Computed values

GeBi2S2Te2 [R3m], at 1.5 GPa by rVV10 → volume per atom 28 Å3/atom
NbMo [Cmmm] by DFT (PBE) → frequency of the lowest Γ-point optical mode (negative values denote imaginary frequencies) 189.4 1/cm
Zr2Co21C6 [Fm-3m] by DFT (PBE) → a-axis lattice constant 10.45 Å
C3Si [P3m1] by HSE06@PBE → computed band gap 2.1 eV
ordered PbGeSe1.5Te1.5 [No. 8] by DFT (PBE) → computed band gap 0.0 eV
ordered SnZr0.5Ti0.5O3 [No. 25] by DFT (LDA) → frequency of the lowest Γ-point optical mode (negative values denote imaginary frequencies) -68.79 1/cm
Co5NiGe3Si3 [No. 44] by DFT (LDA) → net spin moment 0.1 μB per atom
TiNbAlC [No. 187], under uniaxial strain of +3% in the [0001] direction, other dimensions fixed by DFT (PBEsol) → ⟨d_NN⟩ 2.327 Å, shortest Al–X distance (X in the first shell) 2.922 Å, longest Al bond length in the first coordination shell 3.052 Å
LaOs4Sb12 [Im-3] by MACE-MPA-0 (machine-learned potential) → ΔE_f -0.2 eV per atom
KRbSn2O3 [R-3m], +1.6% biaxial strain in the (0001) plane, other dimensions held by DFT (LDA) → ⟨d_NN⟩ 2.311 Å, shortest K–X distance (X in the first shell) 3.022 Å, longest K bond length in the first coordination shell 3.022 Å
Fe2CoNi [No. 119] by DFT (PBEsol) → net spin moment 1.8 μB per atom
PbSe, 2D slab by DFT (PBE) (remark: doubtful) → electron affinity χ 2.7 eV
wurtzite CuCl [No. 186] by DFT (PBE) (remark: without LO-TO splitting) → ω_max(Γ) 253 1/cm; vs experiment: CuCl (F-43m): highest zone-centre phonon 173 cm⁻¹ (single crystal, 80 K, Raman)
Li2CdZnF6 [R3], -0.5% biaxial strain in the (11-20) plane by vdW-DF2 → electron effective mass 0.53 m₀
Cd3SeTe2 [Imm2], -0.75% biaxial strain in the (010) plane by WC → orientationally averaged effective hole mass (harmonic average) 0.139 m₀, ΔE vs. the undeformed cell 0.741 meV atom⁻¹, average in-plane stress (tensile positive) -0.487 GPa
cubic perovskite PbSnO3 [Pm-3m] by MACE-MPA-0 (machine-learned potential) → frequency of the lowest Γ-point optical mode (negative values denote imaginary frequencies) -113.0 1/cm
Ga2AlN3 [No. 15], lattice parameters set to Sc2AlN3 values by DFT (PBEsol) → electron effective mass 0.24 m₀
AlNO4 [No. 152] by DFT (r2SCAN) (remark: doubtful) → orientationally averaged effective hole mass (harmonic average) 6.770 m₀
zinc-blende AlP [F-43m], +1.2% biaxial strain in the (110) plane by DFT (PBE) → ΔE vs. the undeformed cell 3.146 meV atom⁻¹, average in-plane stress (tensile positive) 2.027 GPa
3C-Ag by DFT (PBEsol) → D(E) averaged from about 0.2 eV below to about 0.2 eV above E_F 0.263 states/eV per atom, avg. Fermi velocity v_F 14.16 10⁵ m/s, isotropic shear modulus μ (Hill approximation) 35.14 GPa, VRH Young's modulus 96.01 GPa, C11 144.3 GPa, C12 106.9 GPa; vs experiment: shear modulus 28 GPa (fcc), Young's modulus 78 GPa, C11 124 GPa (single crystal, 300 K), C12 90.7 GPa (single crystal)
MoSSe, 2D slab by DFT (PBEsol) → average in-plane Young's modulus of the sheet 123.0 N/m
sulphotsumoite (Bi3Te2S) by PBE+D3(BJ) → volume per atom 31 Å3/atom
TaTe4 [No. 124] by PET-OMat-S (machine-learned potential) → ΔE_f -0.3 eV per atom
SrPbZr2O6 [No. 38] by MACE-MPA-0+D3(BJ) (machine-learned potential) → volume per atom 14 Å3/atom